Computed values

| compound | space group | system | method | remark | result | experimental value |
|---|---|---|---|---|---|---|
| In1 Na2 S4 Sc1 | P-3m1 | - | DFT-PBEsol | - | K_0 53 GPa | - |
| Zr3C2 | P-3m1 | - | PET-MAD-S 1.6 (machine-learned potential) | without LO-TO splitting | highest-frequency Γ mode without LO–TO splitting 572 cm-1 | - |
| Mo4 Ta3 | R3m | - | MACE-MPA-0 (machine-learned potential) | - | K_0 289 GPa | - |
| Cu1 Sb3 Zr2 | P-4m2 | - | DFT-r2SCAN | - | mean atomic volume 22.2 Å3/atom | volume 22.51 Å³/atom (diffraction) |
| Sc3 Y1 Zn4 | P4/mmm | - | DFT-r2SCAN | - | ρ_ph(300 K) in the ab plane 31.72 μΩ-cm; ρ_c (phonon-limited, 300 K) 40.05 μΩ-cm; λ_e-ph 0.394; electron mean free path λ (300 K) 3.970 nm | - |
| Al4 Cu1 Ir1 Ni2 | Pmm2 | - | DFT-HSE06 | doubtful: the k-mesh, or the interpolation on it, may be too coarse | N(E) within ~0.2 eV of E_F 0.228 states/eV per atom | - |
| RbInBr6 | P1 | - | DFT (LDA) | - | mean atomic volume 34.9 Å3/atom | - |
| F5 Fr2 Nb1 O1 | I4mm | -4.5% axial strain along [100] at fixed cross-section | DFT-r2SCAN | - | static relative permittivity 5.9 | - |
| As3 In5 N2 | I-4m2 | - | PET-OMat-S (machine-learned potential) | - | K_0 68 GPa | - |
| Ir1 Se2 | P4₂/mnm | - | DFT-PBEsol | - | mean atomic volume 20.4 Å3/atom | Ir1 Se2 (Pnma): volume 19.35 Å³/atom (diffraction) |
| Cd1 Na1 Rb1 Te2 | I-4m2 | - | PET-MAD-S 1.6+D3(BJ) (machine-learned potential) | - | minimum optical phonon frequency ω_min at the Γ point (imaginary modes negative) 51.47 cm-1 | - |
| Ag2 Cu1 S4 Sn1 | I-4 | - | DFT-HSE06 | - | heat of formation -0.26 eV atom⁻¹ | - |
| B19 TiNi | Pmma | - | DFT-r2SCAN | - | mean atomic volume 13.4 Å3/atom | TiNi (P21/m): volume 13.73 Å³/atom (diffraction) |
| PtTe2 | P-3m1 | +0.5% uniaxial strain along [11-20] | DFT-HSE06 | without LO-TO splitting | highest-frequency Γ mode without LO–TO splitting 176 cm-1 | - |
| C2 Co4 Cu1 Fe1 Sc2 | I4/mmm | - | DFT-PBEsol | - | mean atomic volume 10.9 Å3/atom | - |
| Al2 Co1 Y1 | Cmcm | +1.5% [100] uniaxial strain | r2SCAN+SOC | - | N(E) within ~0.2 eV of E_F 0.727 states/eV per atom; E_strain 1.595 meV/atom; uniaxial stress (+ tensile, − compressive) 1.849 GPa | - |
| Ag1 B2 Cu1 S2 Se2 | C2 | +1.6% equibiaxial strain in (010) | HLE17 | - | calculated minimum vertical band gap 2.782 eV | - |
| Cu4 Pb1 Se6 Sn1 | Cm | - | PET-OMat-S (machine-learned potential) | - | G_H 16.30 GPa; isotropic Young's modulus in the Voigt–Reuss–Hill (VRH) scheme 44.36 GPa; Hill-averaged Poisson ratio 0.360; polycrystalline longitudinal sound velocity 3.540 km s⁻¹; S-wave velocity of the polycrystalline material 1.654 km s⁻¹; Debye temperature from elastic constants 191.0 K | - |
| Br1 Cl2 O1 Sb1 | C2/m | - | DFT (LDA) | - | m_e* 1.12 mₑ | - |
| O2 Ti1 | I4/mmm | - | MACE-MPA-0 (machine-learned potential) | - | heat of formation -3.16 eV atom⁻¹ | O2 Ti1 (phase not stated): formation enthalpy -939.7 kJ/mol (298.15 K) |
| Nb1 S4 W1 | C2/m | - | r2SCAN+rVV10 | - | mean atomic volume 18.6 Å3/atom | - |
| ordered Sn₀.₂₅Ge₀.₆₂₅Si₀.₁₂₅ | P3m1 | -1.5% [0001] uniaxial strain | PET-OMat-S (machine-learned potential) | without LO-TO splitting | highest-frequency Γ mode without LO–TO splitting 369 cm-1 | - |
| Ba2 Cl6 Mg1 | P-62m | - | DFT-PBEsol | - | minimum optical phonon frequency ω_min at the Γ point (imaginary modes negative) 66.25 cm-1; average electronic part of the relative permittivity 3.636; n_avg (long-wavelength limit, mean over directions) 1.907 | Ba2 Cl6 Mg1 (phase not stated): refractive index 1.726 (at 589 nm, greatest principal value) |
| As1 Cu1 Na2 S4 | I-42m | - | DFT-PBEsol | - | hole effective mass (harmonic mean over directions) 1.712 mₑ | - |
| Cl5 F3 Pd2 | Cm | - | DFT-r2SCAN | - | unit-cell parameter a 9.582 Å; b 7.724 Å; unit cell dimension c 7.008 Å; theoretical density 3.848 g/cm^3; ⟨d_NN⟩ 2.115 Å; conventional-cell β 131.9 deg | - |
| Pb2 Rb2 Se4 Sr1 | C2/m | - | r2SCAN+rVV10 | - | mean atomic volume 33.8 Å3/atom | - |
| Pb1 Zr3 | P6₃/mmc | - | DFT-r2SCAN | - | mean atomic volume 22.9 Å3/atom | - |
| Mo3 S3 Se2 Te1 | Cm | - | GFN1-xTB (tight binding) | doubtful: it relaxed to a cell whose proportions differ from the given one's by over 8% | K_0 60 GPa | - |
| Cu4 Mg1 P2 | P4₂/mnm | biaxially strained by -2.4% in the (001) plane, cell otherwise fixed | DFT-r2SCAN | - | minimum optical phonon frequency ω_min at the Γ point (imaginary modes negative) 84.94 cm-1 | - |
| Si1 Ti3 Zn2 | P4/mmm | in the unit cell of Ti₃Zn₂Ga | DFT-HSE06 | - | N(E) within ~0.2 eV of E_F 0.650 states/eV per atom | - |
| Sr2Ag2AsPO8 | Amm2 | -1% uniaxial strain along [010] | DFT-PBEsol | - | static relative permittivity 10.7 | - |
| Mn1 Te1 | I-4m2 | - | LDA+U | - | magnetization M 0.00 μB/atom | - |